crystal; symmetry; theory; remark; ΔE_f [eV/atom]; experimental value
Al₂AsSb; No. 156; PBE; -; -0.3; -
RuNi₂Ge; No. 225; PBE; -; 0.1; -
Ge₅C₃; No. 38; LAK; -; 0.9; -
AuInSn₂; No. 164; PET-MAD-S 1.6 (machine-learned potential); -; 0.0; -
FePt3B2; Fmm2; SevenNet-l3i5 (machine-learned potential); doubtful: it relaxed to a cell whose proportions differ from the given one's by over 8%; -0.1; -
tetragonal zirconium trialuminide; -; MACE-MPA-0 (machine-learned potential); -; -0.5; formation enthalpy -206 kJ/mol, or -0.535 eV per atom (at 298 K, by solution calorimetry)
Ga₂STe₂; No. 160; PET-MAD-S 1.6 (machine-learned potential); doubtful: it includes the strain energy of another functional's geometry; -0.3; -
LaB₆ (lanthanum hexaboride); No. 221; rSCAN; -; -0.6; formation enthalpy -400.4 kJ/mol (298 K, solution calorimetry in Pt)
Ga2PSb; R-3m; PBE; -; 0.0; -
AuCuPdSn; P3m1; PBEsol; -; 0.0; -
MoNi₂Cu; No. 187; PET-OMat-S (machine-learned potential); -; 0.1; -
CaScFe₄; No. 216; PBEsol; -; 0.0; -
NbWCO; No. 156; r2SCAN; doubtful: it includes the strain energy of another functional's geometry; -0.6; -
GeSn₃O₈; No. 47; LDA; doubtful: it includes the strain energy of another functional's geometry; -1.7; -
In₅Al₂P₄As₃; No. 160; PBE; -; -0.3; -
CdZnSi₂O₆; No. 146; SevenNet-l3i5 (machine-learned potential); -; -2.0; -